DFT results

Compound	Symmetry	Method	Calculated smallest direct gap [eV]	measured
C₂₄H₁₄N₂O₂S₂	P2₁/c	HSEsol	1.603	C24H14N2O2S2 (P21/c): optical gap 1.8 eV (film, UV-Vis absorption)